- ZrCo$_3$Si$_2$ (space group P6/mmm): PBEsol elastic constant C33 450.4 GPa, elastic constant C44 127.5 GPa, Poisson's ratio (Hill average) 0.239, longitudinal speed of sound in a polycrystal 7.503 km/s, transverse speed of sound in a polycrystal 4.396 km/s, elastic Debye temperature 625.8 K
- MnRu4Ga3 (space group R-3m): PBEsol (remark: not the ground state) energy of formation -0.27 eV/atom
- Ca$_6$SSe$_3$Te$_2$ (space group C2/m): PET-OMAD-S (machine-learned potential) volume 26.7 Å³/atom
- Sr$_2$NiSi$_3$ (space group Pmm2): SevenNet-l3i5 (machine-learned potential) shear modulus (Hill average) 27.75 GPa, Young's modulus (Hill average) 72.32 GPa, Poisson's ratio (Hill average) 0.303, longitudinal speed of sound in a polycrystal 4.979 km/s, transverse speed of sound in a polycrystal 2.647 km/s, elastic Debye temperature 313.2 K
- ordered InSe$_{2.5}$S$_{0.5}$ (space group P1): r²SCAN+D3(BJ) mean electron mass 0.32 m_e
- Ti$_2$GeO$_6$ (space group P-31m), at the lattice parameters of Ti$_2$SnO$_6$: HSE06 calculated band gap 2.58 eV
- ordered Hf$_{0.25}$Zr$_{0.75}$N (space group Pmmm): PET-OMAD-S (machine-learned potential) energy of formation -1.97 eV/atom
- Sc$_2$InN$_3$ (space group Immm), -0.8% isotropic strain within the (010) plane: r2SCAN lattice constant a 3.212 Å, lattice constant b 4.596 Å, lattice constant c 9.566 Å, density 5.803 g/cm³, mean distance to the nearest neighbour 2.234 Å, shortest distance from N to its first shell of neighbours 2.210 Å
- akimotoite (MgSiO$_3$), [0001] axis strained uniaxially by +1.5%: r2SCAN (remark: without LO-TO splitting) top optical phonon 789 cm-1; vs lab value: unstrained MgSiO3 (R-3): highest zone-centre phonon 802 cm⁻¹ (powder, 293 K, Raman spectroscopy)
- NaRuF6 (space group R-3, No. 148): PBEsol (remark: doubtful: it relaxed to a cell whose proportions differ from the given one's by over 8%) energy of formation -2.09 eV/atom
- ScKSe$_2$ (space group R3m): PBEsol volume 27.8 Å³/atom
- In$_4$NP$_3$ (space group P3m1): PBEsol volume 22.8 Å³/atom
- ZrNbTiN3 (space group P6322): r2SCAN density of states within about 0.4 eV of the Fermi level 0.536 states/eV per atom
- IrN2 (space group P21/c), +1.5% uniaxial strain along [100]: LDA energy relative to the unstrained cell 4.778 meV/atom, uniaxial stress, positive in tension 11.32 GPa
- ZrSi2CGe2 (space group Imm2), +3% biaxial strain in the (100) plane: PET-OMat-S (machine-learned potential) volume 19.6 Å³/atom
- CaHe2TiF6 (space group Fm-3m): PBEsol volume 14.0 Å³/atom